β-Si3N4 in P63/m
functional: MS-B86bl
theoretical largest spacing between adjacent energy levels near the Fermi level: 4.725 eV
theoretical HOMO-LUMO energy gap ΔEHL: 4.725 eV
lab value: Si3N4 (amorphous): band gap 5.0 eV (298 K)

tetragonal AlIn4As4Sb in I-4m2, No. 119
functional: r2SCAN+rVV10
theoretical largest spacing between adjacent energy levels near the Fermi level: 0.284 eV
theoretical HOMO-LUMO energy gap ΔEHL: 0.284 eV

Bi3GaO6 in P21/c, S substituting for O (site 2 of 3), 1 in 24
functional: DSH
theoretical largest spacing between adjacent energy levels near the Fermi level: 3.225 eV
theoretical HOMO-LUMO energy gap ΔEHL: 3.225 eV

orthorhombic Al3InP2Sb2 in Cmm2, No. 35, S substitutional on Sb (S_Sb), S doping level: 12.5%
functional: HSE06
theoretical largest spacing between adjacent energy levels near the Fermi level: 0.459 eV
theoretical HOMO-LUMO energy gap ΔEHL: 0.000 eV

M'-type yttrium tantalate, Nb substitutional on Y (Nb_Y), substitution level 1/4
functional: r2SCAN
theoretical largest spacing between adjacent energy levels near the Fermi level: 3.152 eV
theoretical HOMO-LUMO energy gap ΔEHL: 0.699 eV
lab value: YTaO4 (P2/c): optical gap 5.1 eV (at an unstated temperature, from absorption and luminescence, on a powder)

FeC6N6H8O2 in C2/m, S substituting for N (next to 2 C), 1 in 12
functional: HSE06
remark: doubtful
theoretical largest spacing between adjacent energy levels near the Fermi level: 1.588 eV

Ca2VN3 in Cmc21
functional: HSE06
theoretical largest spacing between adjacent energy levels near the Fermi level: 2.984 eV
theoretical HOMO-LUMO energy gap ΔEHL: 2.984 eV

rhombohedral Zn3MgS2Se2 in R3m, No. 160, neutral missing S atom (v_S) (next to 4 Zn), calculated in a cell of 32 atoms
functional: PBE0
theoretical largest spacing between adjacent energy levels near the Fermi level: 3.099 eV
theoretical HOMO-LUMO energy gap ΔEHL: 3.099 eV

tetragonal AlFeO4 in I41md, No. 109
functional: HSE06
remark: not the ground state
theoretical largest spacing between adjacent energy levels near the Fermi level: 0.663 eV
theoretical HOMO-LUMO energy gap ΔEHL: 0.663 eV
largest local spin magnetic moment μ_spin: 2.527 μB

monoclinic BiScS3 in P21/m, No. 11
functional: r2SCAN
theoretical largest spacing between adjacent energy levels near the Fermi level: 1.478 eV
theoretical HOMO-LUMO energy gap ΔEHL: 1.478 eV

Ga3Al2P2Sb3 in Cm, neutral P-on-Sb antisite (site 1 of 3), 30-atom cell
functional: SCAN
theoretical largest spacing between adjacent energy levels near the Fermi level: 0.817 eV
theoretical HOMO-LUMO energy gap ΔEHL: 0.817 eV

monoclinic La2Cl5At in Pm, No. 6, neutral Cl antisite on the At site (Cl_At), calculated in a cell of 32 atoms
functional: r2SCAN+D3(BJ)-ATM
theoretical largest spacing between adjacent energy levels near the Fermi level: 3.048 eV
theoretical HOMO-LUMO energy gap ΔEHL: 3.048 eV

Zr3S4Se2 in P-3m1, P substituting for Se, 1 in 14
functional: r2SCAN+D3(BJ)
theoretical largest spacing between adjacent energy levels near the Fermi level: 0.628 eV
theoretical HOMO-LUMO energy gap ΔEHL: 0.000 eV

2H delafossite copper aluminum oxide, Ga substitutional on Cu (Ga_Cu), substitution level 1/8
functional: r2SCAN
theoretical largest spacing between adjacent energy levels near the Fermi level: 0.458 eV
theoretical HOMO-LUMO energy gap ΔEHL: 0.128 eV

monoclinic AlLaBaS4 in P21/m, No. 11
functional: RS-DDH
theoretical largest spacing between adjacent energy levels near the Fermi level: 3.057 eV
theoretical HOMO-LUMO energy gap ΔEHL: 3.057 eV

In2GaN3 in R3, neutral Ga vacancy (site 2 of 2), 24-atom cell
functional: DSH
theoretical largest spacing between adjacent energy levels near the Fermi level: 0.656 eV
theoretical HOMO-LUMO energy gap ΔEHL: 0.656 eV
net spin magnetization integrated over the cell: 3 μB
largest local spin magnetic moment μ_spin: 0.767 μB

tetragonal Zr3GeO8 in I-42m, No. 121, neutral interstitial Li atom (Li_i), calculated in a cell of 24 atoms
functional: LDA
remark: doubtful: the moment doesn't fit the electron count, so bands are partly filled on this k-mesh
theoretical largest spacing between adjacent energy levels near the Fermi level: 3.763 eV
theoretical HOMO-LUMO energy gap ΔEHL: 0.000 eV

tetragonal BSi2P in I-42d, No. 122
functional: PBEsol
theoretical largest spacing between adjacent energy levels near the Fermi level: 0.226 eV
theoretical HOMO-LUMO energy gap ΔEHL: 0.226 eV

ordered HfS1.75Se0.25, neutral missing Hf atom (v_Hf) (site 2 of 4) in a sheet, calculated in a cell of 36 atoms
functional: HSE12
remark: doubtful: a hybrid seldom loses a moment, so this one has probably kept a false state from its start
theoretical largest spacing between adjacent energy levels near the Fermi level: 1.423 eV
net spin magnetization integrated over the cell: 0.000 μB
largest local spin magnetic moment μ_spin: 0.546 μB

monoclinic RuScSr2O6 in C2/m, No. 12, neutral Sc antisite on the Sr site (Sc_Sr), calculated in a cell of 30 atoms
functional: HSE06
remark: not the ground state; doubtful
theoretical largest spacing between adjacent energy levels near the Fermi level: 1.085 eV

rhombohedral TeO3 (tellurium trioxide) in R-3c, No. 167, Ta substitutional on Te (Ta_Te), Ta doping level: 12.5%
functional: LDA
theoretical largest spacing between adjacent energy levels near the Fermi level: 1.379 eV
theoretical HOMO-LUMO energy gap ΔEHL: 0.000 eV
lab value: undoped TeO3 (R-3c): optical gap 3.1 eV (at an unstated temperature, by diffuse reflectance)

monoclinic AlIn3Sc2N6 in P2/m, No. 10, O substitutional on N (O_N) (next to 2 Al, 3 In and 1 Sc), substitution level 1/12
functional: WC
theoretical largest spacing between adjacent energy levels near the Fermi level: 0.466 eV
theoretical HOMO-LUMO energy gap ΔEHL: 0.000 eV

cubic Zn2Hg2OF6 in Fd-3m, No. 227, neutral missing O atom (v_O), calculated in a cell of 44 atoms
functional: HSE06
theoretical largest spacing between adjacent energy levels near the Fermi level: 2.658 eV
theoretical HOMO-LUMO energy gap ΔEHL: 2.658 eV

orthorhombic GaTlO2 in Ima2, No. 46, Mg substitutional on Tl (Mg_Tl), substitution level 1/8
functional: HSE06
theoretical largest spacing between adjacent energy levels near the Fermi level: 1.891 eV
theoretical HOMO-LUMO energy gap ΔEHL: 0.674 eV
net spin magnetization integrated over the cell: 1 μB
largest local spin magnetic moment μ_spin: 0.093 μB